According to HSE06, In5Ga3Te8 (space group C2) ([100]–[010] shear strain: +2.25%) has a calculated band-gap energy of 0.64 eV. At the PBE+U level, CaLaVO4 (space group Aem2) shows an average volume per atom of 13.5 Å3/atom. At the HSE06 level, Ti2TaVS8 (space group Cmm2) ((100) in-plane biaxial strain of +1.5%) shows a maximum local spin moment of 1.697 μB. According to rev-vdW-DF2, MoTeSe (space group P3m1) has an average volume per atom of 22.8 Å3/atom. At the vdW-DF-cx level, Mg7Sn (space group P-6m2) shows an average volume per atom of 23.0 Å3/atom. At the PBE level, Ga2AlSb3 (space group Imm2) shows an average volume per atom of 30.0 Å3/atom. According to PBEsol, MnZn (space group Pm-3m) has a magnetization M of 1.39 μ_B/atom. According to LDA, AgZn (space group R-3m) has an electronic density of states near the Fermi level (within about 0.2 eV) of 0.277 states/eV per atom and a ΔE relative to the CsCl-type structure of 32.29 meV per atom. According to r2SCAN+rVV10, W3GeSi5 (space group Cm) has an electronic density of states near the Fermi level (within about 0.2 eV) of 0.078 states/eV per atom. At the PBE level, SnSi3Ge4 (space group Amm2) shows a longest Ge–neighbour distance in the first coordination sphere of 2.613 angstrom. According to HSE06@PBE, zinc monoxide (space group P6_3/mmc) has a calculated band-gap energy of 2.37 eV. Measurements on ZnO (P63mc) find a band gap of 3.44 eV (0 K, direct). At the GFN1-xTB (tight binding) level, Al3PAs2 (space group I-4m2) (+3.6% uniaxial strain along [001]) shows an average volume per atom of 21.8 Å3/atom. According to r2SCAN, In4Ga3As3Sb4 (space group Cm) has an average volume per atom of 29.5 Å3/atom. According to WC, WSSe (space group P3m1) has a calculated minimum direct energy gap of 1.286 eV. In experiments on WSSe (alloy, P63/mmc), the optical gap is 1.77 eV (1 layer, micro-photoluminescence peak). At the r2SCAN level, TaNb2CN2 (space group Cm) shows an electronic density of states near the Fermi level (within about 0.2 eV) of 0.451 states/eV per atom. According to PET-OMAD-S (machine-learned potential), AuLi3 (space group Fm-3m) has an average volume per atom of 15.0 Å3/atom. Measurements on AuLi3 (Fm-3m) find a volume of 15.64 Å³/atom (diffraction). At the rev-vdW-DF2 level, elemental silicon (space group Cmcm) shows an average volume per atom of 16.1 Å3/atom. In the lab, Si (Fd-3m) shows a volume of 20.02 Å³/atom (298 K, diffraction). According to MACE-MPA-0 (machine-learned potential), TiSnSi2O8 (space group Pmmm) has a ΔE_f of -2.48 eV/atom. According to mBJ, PbGe2Te3 (space group P-3m1) ((0001) in-plane biaxial strain of +0.5%) has a calculated band-gap energy of 0.79 eV. According to LDA, RbVMnO6 (space group Imma) (+2.25% biaxial strain in the (100) plane) has a longest Mn–neighbour distance in the first coordination sphere of 1.802 angstrom and a lattice strain perpendicular to the (100) planes of -1.158 %. According to HSE06@PBE, indium(II) telluride (space group R3m) has a calculated minimum direct energy gap of 0.655 eV. As measured, InTe (tetragonal TlSe-type, I4/mcm) has a band gap of 0.4 eV (77 K, scanning tunnelling spectroscopy). At the r2SCAN level, TiO2 (space group Pnma) shows a CBM effective mass of 2.28 m0. As measured, TiO2 (anatase, I41/amd) has an electron mass of 1 m_e (smallest effective mass, slightly oxygen-deficient). According to PBEsol, Sr2TiNbO6 (space group I4/m) ((001) in-plane biaxial strain of -1.5%) has an average volume per atom of 12.1 Å3/atom. At the PBE level, Zr3Ti4N7 (space group Immm) (-3% biaxial strain in the (100) plane) shows an average volume per atom of 10.3 Å3/atom.